formula; space group; system; theory; remark; result; experiment
ZnTe; -; -; AM05; without LO-TO splitting; maximum zone-center phonon frequency (no LO-TO splitting) 178 cm⁻¹; highest zone-centre phonon = 177 cm⁻¹ (zinc blende, single crystal, 300 K, off-resonance Raman)
ZrSSe; -; sheet, ε_biax = +2% in plane; GFN1-xTB (tight binding); -; calculated lowest direct band-gap energy E_dir 0.813 eV; -
orthorhombic LaAlO3; Imma, no. 74; -; DFT (r2SCAN); -; "cell length a 5.355 angstrom; b 7.565 angstrom; unit-cell parameter c 5.370 angstrom; mass density 6.530 g/cm³; mean nearest-neighbor separation 2.020 angstrom"; LaAlO3 (pseudocubic perovskite, R-3c): density = 6.51 g/cm³ (single crystal, 298 K)
V2SSe2; P-3m1; at 1 GPa; PBE+D3(BJ); -; ΔV/V_0 -6.197 %; -
ZrHfO4; P4/mmm; -; DFT-PBEsol; -; "cell length a 3.574 angstrom; unit-cell parameter c 5.054 angstrom; mass density 8.585 g/cm³; mean nearest-neighbor separation 2.186 angstrom"; -
zinc-blende BP; -; -; AM05; -; K_0 158 GPa; bulk modulus = 172 GPa
tetragonal MgHgS2; P-4m2, no. 115; -2.4% (001) biaxial strain; DFT-PBEsol; doubtful; static k value 12.4; -
orthorhombic NbO2; Pnma, no. 62; in the VO2 lattice; DFT-PBEsol; -; "mean nearest-neighbor separation 1.871 angstrom; average distance from the Nb site to its 5 nearest neighbors 1.986 angstrom"; -
orthorhombic Na6SiTe; Pmmm, no. 47; -; DFT-PBEsol; -; ΔH_f -0.18 eV per atom; -
tetragonal BaMgSi; P4/nmm, no. 129; -; DFT (r2SCAN); -; "elastic constant C33 54.14 GPa; elastic constant C44 20.96 GPa; Voigt-Reuss-Hill Poisson ratio ν_VRH 0.215; speed of sound (longitudinal, polycrystalline) 4.376 km s⁻¹; polycrystalline shear wave velocity 2.637 km s⁻¹; elastic-constant Debye temperature T_D 285.1 K"; -
hexagonal LiCaP; P-62m, no. 189; -; r²SCAN+rVV10; doubtful: it includes the strain energy of another functional's geometry; ΔH_f -1.18 eV per atom; -
B1 SrTe; -; +1.6% biaxial strain parallel to (001), zero out-of-plane strain; DFT (r2SCAN); doubtful; effective mass of electrons 0.37 m_e; -
tetragonal VMo4Si10; I4/mmm, no. 139; -; DFT-PBEsol; -; cell volume per atom 13.1 Å3/atom; -
orthorhombic perovskite KNbO3; -; [001]–[010] shear strain: +1.5%; DFT-PBE; -; static k value 341.1; unstrained KNbO3 (Amm2): static permittivity = 700 (293 K, approximate value)
Cs3InI3Br3; R3m; at 1 GPa; DFT-PBEsol; -; cell volume per atom 44.1 Å3/atom; -
HfSSe; -; sheet; DFT-PBE; -; calculated band gap 0.84 eV; -
CdHgZn2S4; P3m1; +2.4% biaxial strain in the (0001) plane, other dimensions held; SevenNet-0 (machine-learned potential); -; "strain energy per atom 9.963 meV per atom; average in-plane stress (tensile positive) 2.698 GPa"; -
rhombohedral Al2PSb; R3m, no. 160; +2% (0001) biaxial strain; DFT-PBE; -; wavenumber of the lowest-lying optical phonon at the Brillouin zone centre (negative if imaginary) 76.18 cm⁻¹; -
trigonal AlBN2; P3m1, no. 156; -1.5% (0001) biaxial strain; DFT (r2SCAN); -; effective mass of electrons 0.95 m_e; -
orthorhombic Ta5TiC3N3; Imm2, no. 44; -; DFT-PBEsol; -; "mass density 12.35 g/cm³; mean nearest-neighbor separation 2.088 angstrom; cell length a 5.843 angstrom; b 9.070 angstrom; unit-cell parameter c 5.229 angstrom; average distance from the Ti site to its 3 nearest neighbors 2.073 angstrom"; -
tetragonal BaSrBi; I4/mmm, no. 139; +1% (001) biaxial strain; DFT-PBEsol; -; "strain energy per atom 0.743 meV per atom; average in-plane stress (tensile positive) 0.319 GPa"; -
rhombohedral AlB2N3; R32, no. 155; -; DFT (LDA); doubtful: it includes the strain energy of another functional's geometry; ΔH_f -0.99 eV per atom; -
monoclinic SnGeSi6; Cm, no. 8; -; PET-MAD-S 1.6 (machine-learned potential); -; cell volume per atom 22.1 Å3/atom; -
W2MoReS8; P-6m2; -; GFN1-xTB (tight binding); doubtful: it relaxed to a cell whose proportions differ from the given one's by over 8%; N(E) within ~0.4 eV of E_F 0.204 states/eV per atom; -
hcp La; P6_3/mmc, no. 194; -0.8% (0001) biaxial strain; PET-OMat-S (machine-learned potential); -; cell volume per atom 37.2 Å3/atom; unstrained La (Fm-3m): volume = 37.03 Å³/atom (diffraction)
hexagonal LaAuIn; P-62m, no. 189; -; DFT-PBE; -; "elastic constant C33 99.45 GPa; elastic constant C44 38.74 GPa; Voigt-Reuss-Hill Poisson ratio ν_VRH 0.309; speed of sound (longitudinal, polycrystalline) 3.388 km s⁻¹; polycrystalline shear wave velocity 1.780 km s⁻¹; elastic-constant Debye temperature T_D 200.3 K"; -
orthorhombic VNCl; Cmmm, no. 65; under 6 GPa; hybrid DFT (HSE06); -; largest on-site spin moment 1.136 Bohr magnetons; -
rhombohedral PtTe; R-3m, no. 166; +1% (0001) biaxial strain; DFT (r2SCAN); -; calculated band gap 0.00 eV; unstrained PtTe (R-3m): band gap = 0 eV (a metal, no gap)
orthorhombic KCoO2; Cmme, no. 67; +2% (110) biaxial strain; LDA+U; -; calculated band gap 1.41 eV; -
2H-WS2; P6_3/mmc, no. 194; -; GFN1-xTB (tight binding); doubtful: it relaxed to a cell whose proportions differ from the given one's by over 8%; cell volume per atom 17.1 Å3/atom; volume = 17.68 Å³/atom (diffraction)
theta-TaN; P-6m2; -; DFT-PBE; -; cell volume per atom 10.8 Å3/atom; volume = 10.78 Å³/atom (diffraction)
Pt2Si; P63/mmc; -; DFT (LDA); doubtful: it includes the strain energy of another functional's geometry; ΔH_f -0.44 eV per atom; Pt2Si (I4/mmm): formation enthalpy = -190 kJ/mol (298.15 K, calorimetry)